1. ordered Sr0.5Ca0.5AgAs0.5P0.5 (space group P3m1, trigonal), superlattice, 1/1 stacking: HSE06 average volume per atom 23.0 A^3/atom
2. Lu2BiO2 (space group I4/mmm): MACE-MPA-0 (machine-learned potential) average volume per atom 19.0 A^3/atom
3. FeIr3 (space group Pm-3m, cubic): SevenNet-0 (machine-learned potential) (remark: not the ground state) average volume per atom 13.8 A^3/atom
4. VPdIr2Pt2 (space group Cm, monoclinic), superlattice, 2/2 stacking: HSE06 average volume per atom 14.2 A^3/atom
5. NbMoC2 (space group P63/mmc, hexagonal): TM average volume per atom 11.0 A^3/atom
6. AgHfZrPd (space group P4mm): PBEsol average volume per atom 18.4 A^3/atom
7. CoCu2Ni2 (space group I4mm): EAM (force field) average volume per atom 11.3 A^3/atom
8. TaNbCr2C2 (space group P3m1): r2SCAN average volume per atom 11.9 A^3/atom
9. Ti8VMo (space group P4/n, tetragonal), superlattice, 2/2 stacking: PBEsol average volume per atom 16.0 A^3/atom
10. ordered LaAuAl0.5In0.5Ga2 (space group Pmm2, orthorhombic), superlattice, 2/2 stacking: r2SCAN average volume per atom 21.3 A^3/atom
11. WIr2Pt2 (space group P4/m, tetragonal), superlattice, 1/1 stacking: PBEsol average volume per atom 14.7 A^3/atom
12. ZrHfCrSe (space group Amm2, orthorhombic), superlattice, 1/1 stacking: PBEsol average volume per atom 17.2 A^3/atom
13. CaCoSi (space group P4/nmm, tetragonal): MACE-MPA-0 (machine-learned potential) (remark: doubtful: it relaxed to a cell whose proportions differ from the given one's by over 8%) average volume per atom 18.3 A^3/atom
14. LaPdAl2 (space group Cmcm, orthorhombic): PET-MAD-S 1.6 (machine-learned potential) average volume per atom 21.8 A^3/atom
15. BaPt2CuAgAu (space group Cccm, orthorhombic), superlattice, 1/1 stacking: r2SCAN+rVV10 average volume per atom 19.7 A^3/atom
16. CaCo2Ga2 (space group Fddd): r2SCAN average volume per atom 17.0 A^3/atom
17. ZnInAsSe (space group R3m, rhombohedral): PBEsol average volume per atom 25.5 A^3/atom
18. ordered AgAuSn0.5Ge0.5O2 (space group C2, monoclinic), superlattice, 1/1 stacking: SevenNet-l3i5 (machine-learned potential) average volume per atom 16.6 A^3/atom
19. chalcopyrite ZnSiAs2 (space group I-42d, tetragonal): PET-OMat-S (machine-learned potential) average volume per atom 22.2 A^3/atom
20. Cr4CoNiB4 (space group Pmmm), 1 + 1 superlattice: PBEsol average volume per atom 8.6 A^3/atom
21. HfRh2AsP (space group P3m1, trigonal), superlattice, 3/3 stacking: PET-OMat-S (machine-learned potential) average volume per atom 16.6 A^3/atom
22. ordered La2Se1.5S1.5 (space group P-1, triclinic), superlattice, 2/2 stacking: r2SCAN average volume per atom 28.9 A^3/atom
23. 1T-PdSe2 (space group P-3m1, trigonal): optB88-vdW average volume per atom 21.1 A^3/atom; vs experiment: PdSe2 (Pbca): volume = 21.20 Å³/atom (diffraction)
24. ferroelectric LiTaO3 (space group R3c): SCAN average volume per atom 10.5 A^3/atom; vs experiment: volume = 10.56 Å³/atom (diffraction)
25. HfTiV4Mo2N4 (space group Pmm2), 1 + 1 superlattice: PBEsol average volume per atom 11.4 A^3/atom
26. NiAs-type AlAs (space group P63/mmc, hexagonal): r2SCAN average volume per atom 18.1 A^3/atom; vs experiment: AlAs (F-43m): volume = 22.67 Å³/atom (diffraction)
27. TaTeSe3 (space group Ama2, orthorhombic): PET-MAD-S 1.6 (machine-learned potential) average volume per atom 25.2 A^3/atom
28. TiTa (space group Pmmn, orthorhombic): MACE-MPA-0 (machine-learned potential) average volume per atom 17.6 A^3/atom
29. BaLiCuO2 (space group Imma, orthorhombic), superlattice, 1/1 stacking: HSE06 average volume per atom 16.3 A^3/atom
30. SrZnPF (space group P4/nmm, tetragonal): PET-MAD-S 1.6+D3(BJ) (machine-learned potential) average volume per atom 17.8 A^3/atom; vs experiment: volume = 18.31 Å³/atom (diffraction)
31. ordered Zn0.5Cd0.5TiO3 (space group R3, rhombohedral), superlattice, 2/2 stacking: BEEF-vdW average volume per atom 11.4 A^3/atom
32. ordered ZnSe0.5S0.5 (space group P-4m2, tetragonal), superlattice, 1/1 stacking: r2SCAN average volume per atom 21.1 A^3/atom